MgHgZn2S4 (space group I-42m, #121), In dopant on a Hg site, site fraction 1/4 / r2SCAN / lattice constant a: 5.566 Å / lattice constant c: 11.38 Å / mean distance from the doped site to its 4 nearest neighbours: 2.614 Å / change in volume per atom: 1.150 %
Y2CS (space group P63/mmc, #194), As dopant on a C site, site fraction 1/8 / r2SCAN / lattice constant a: 3.754 Å / lattice constant c: 12.94 Å / mean distance from the doped site to its 6 nearest neighbours: 2.711 Å / change in volume per atom: 2.638 %
Ag2AlBO4 (space group I-4, #82) / r2SCAN / lattice constant a: 4.837 Å / lattice constant c: 7.428 Å / density: 6.069 g/cm³ / mean distance to the nearest neighbour: 1.751 Å / shortest distance between two atoms: 1.484 Å
YScCu2O4 (space group P-3m1, #164), Zn dopant on a Cu site, site fraction 1/8 / PBEsol / lattice constant a: 3.358 Å / lattice constant c: 11.37 Å / mean distance from the doped site to its 2 nearest neighbours: 1.915 Å / change in volume per atom: 0.373 %
La2Ni2O5 (space group C2/c, #15), Se dopant on an O site (4-fold site), site fraction 1/20 / r2SCAN / lattice constant a: 7.889 Å / lattice constant b: 7.840 Å / lattice constant c: 7.813 Å / mean distance from the doped site to its 2 nearest neighbours: 2.255 Å / change in volume per atom: 5.992 %
ZnGa2O4 (space group I41/amd, #141), Mo dopant on a Zn site, site fraction 1/4 / r2SCAN / lattice constant a: 6.031 Å / lattice constant c: 8.249 Å / mean distance from the doped site to its 4 nearest neighbours: 2.080 Å / change in volume per atom: 3.172 %
SrAuSi (space group P-6m2), Li substituting for Au, 1 in 8 / r2SCAN / lattice constant a: 4.301 Å / lattice constant c: 4.615 Å / mean distance from the doped site to its 3 nearest neighbours: 2.568 Å / change in volume per atom: 0.265 %
K2TlGaF6 (space group R-3, #148) / r2SCAN / lattice constant a: 6.395 Å / lattice constant c: 14.54 Å
YPo (space group Fm-3m, #225) / r2SCAN / lattice constant a: 6.336 Å / density: 7.777 g/cm³ / mean distance to the nearest neighbour: 3.168 Å / shortest distance between two atoms: 3.168 Å; vs lab value: a = 6.251 Å (diffraction)
inverse spinel Mg2TiO4 (space group Imma, #74) / PBEsol / lattice constant a: 5.932 Å / lattice constant b: 5.960 Å / lattice constant c: 8.478 Å
γ-Ag3SI, N dopant on a S site, site fraction 1/7 / r2SCAN / lattice constant a: 6.901 Å / lattice constant c: 8.393 Å / mean distance from the doped site to its 6 nearest neighbours: 2.198 Å / change in volume per atom: -2.343 %
Co2B (space group I4/mcm, #140), Hf dopant on a Co site, site fraction 1/16 / PBEsol / lattice constant a: 4.974 Å / lattice constant c: 4.264 Å / mean distance from the doped site to its 15 nearest neighbours: 2.541 Å / change in volume per atom: 4.882 %
BiTeCl (space group P63mc, #186) / r2SCAN+D3(BJ) / lattice constant a: 4.261 Å / lattice constant c: 12.62 Å / density: 6.229 g/cm³ / mean distance to the nearest neighbour: 2.987 Å / mean spacing of the layers: 6.308 Å; vs lab value: a = 4.241 Å
In2GaSb3 (space group P3m1, #156), Sn dopant on a Sb site (site 4 of 6), site fraction 1/18 / r2SCAN / lattice constant a: 4.512 Å / lattice constant c: 22.53 Å / mean distance from the doped site to its 4 nearest neighbours: 2.744 Å / change in volume per atom: -0.059 %
Sr2Rh3Zn (space group R-3m, #166) / r2SCAN / lattice constant a: 5.586 Å / lattice constant c: 12.76 Å
Li2Ti6O13 (space group C2/m, #12), Sn dopant on a Ti site (site 2 of 3), site fraction 1/12 / r2SCAN / lattice constant a: 15.42 Å / lattice constant b: 3.759 Å / lattice constant c: 9.213 Å / mean distance from the doped site to its 6 nearest neighbours: 2.064 Å / change in volume per atom: 1.292 %
Mn2O3 (space group Ia-3, #206) / r2SCAN / lattice constant a: 9.409 Å; vs lab value: a = 9.41 Å (β, cI80)
Ni4Ag3In3 (space group P-3m1) / r2SCAN / lattice constant a: 4.294 Å / lattice constant c: 10.40 Å
Au2BrI (space group Cmme) / r2SCAN+D3(BJ) / lattice constant a: 5.947 Å / lattice constant b: 6.075 Å / lattice constant c: 13.27 Å
Ti2WCuAl8 (space group Amm2, #38), Fe dopant on an Al site (next to 8 Al, 1 Cu, 2 Ti and 1 W), site fraction 1/24 / r2SCAN / lattice constant a: 8.004 Å / lattice constant b: 3.840 Å / lattice constant c: 11.72 Å / mean distance from the doped site to its 12 nearest neighbours: 2.720 Å / change in volume per atom: -0.837 %
Ba2InTaO6 (space group Fm-3m, #225) / HSE06 / lattice constant a: 8.290 Å; vs lab value: a = 8.296 Å
Ti2NbSi2 (space group P4/mbm, #127) / r2SCAN / lattice constant a: 6.701 Å / lattice constant c: 3.416 Å
Ta3Mo8 (space group C2/m, #12) / r2SCAN / lattice constant a: 13.15 Å / lattice constant b: 4.502 Å / lattice constant c: 6.956 Å / density: 12.22 g/cm³ / mean distance to the nearest neighbour: 2.720 Å / β of the conventional cell: 120.2 °
La2Au3GaAl4 (space group C222), Ba substituting for La, 1 in 6 / r2SCAN / lattice constant a: 6.293 Å / lattice constant b: 6.301 Å / lattice constant c: 10.57 Å / mean distance from the doped site to its 16 nearest neighbours: 3.461 Å / change in volume per atom: 1.482 %
Pd9CuBi2 (space group P4/mmm, #123), Ni dopant on a Pd site (site 4 of 4), site fraction 1/18 / PBEsol / lattice constant a: 3.995 Å / lattice constant c: 11.76 Å / mean distance from the doped site to its 12 nearest neighbours: 2.749 Å / change in volume per atom: -0.993 %
WGe2 (space group Pnma, #62) / r2SCAN / lattice constant a: 6.379 Å / lattice constant b: 3.467 Å / lattice constant c: 8.539 Å / density: 11.57 g/cm³ / mean distance to the nearest neighbour: 2.590 Å / shortest distance between two atoms: 2.528 Å; vs lab value: a = 6.399, b = 3.445, c = 8.544 Å (ICSD cell quoted in a database entry, on the paper's own axes); WGe2 (MoSi2 type, I4/mmm): density 12.1 g/cm³ (X-ray density, Ge-rich limit of homogeneity range, X-ray powder diffraction)
Cd5ZnS4Se2 (space group Pmm2, #25), Al dopant on a Cd site (next to 2 S and 2 Se), site fraction 1/20 / r2SCAN / lattice constant a: 4.148 Å / lattice constant b: 12.51 Å / lattice constant c: 5.869 Å / mean distance from the doped site to its 4 nearest neighbours: 2.361 Å / change in volume per atom: -0.191 %
Cu3AsSe4 (space group I-42m), Ca substituting for Cu (site 1 of 2), 1 in 12 / r2SCAN / lattice constant a: 5.703 Å / lattice constant c: 10.99 Å / mean distance from the doped site to its 4 nearest neighbours: 2.792 Å / change in volume per atom: 4.239 %
ordered CdS0.75Se0.25 (space group R3m, #160), Al dopant on a Cd site (site 1 of 8), site fraction 1/24 / r2SCAN / lattice constant a: 4.198 Å / lattice constant c: 82.14 Å / mean distance from the doped site to its 4 nearest neighbours: 2.305 Å / change in volume per atom: -0.355 %
In2Sn (space group C2/m, #12) / PBEsol / lattice constant a: 10.36 Å / lattice constant b: 4.619 Å / lattice constant c: 6.765 Å / density: 7.431 g/cm³ / mean distance to the nearest neighbour: 3.259 Å / β of the conventional cell: 105.8 °
Pd6S (space group P-31c, #163) / r2SCAN / lattice constant a: 5.088 Å / lattice constant c: 9.563 Å
chi-WCo3, Pt dopant on a Co site, site fraction 1/18 / PBEsol / lattice constant a: 5.087 Å / lattice constant c: 4.072 Å / mean distance from the doped site to its 12 nearest neighbours: 2.569 Å / change in volume per atom: 2.148 %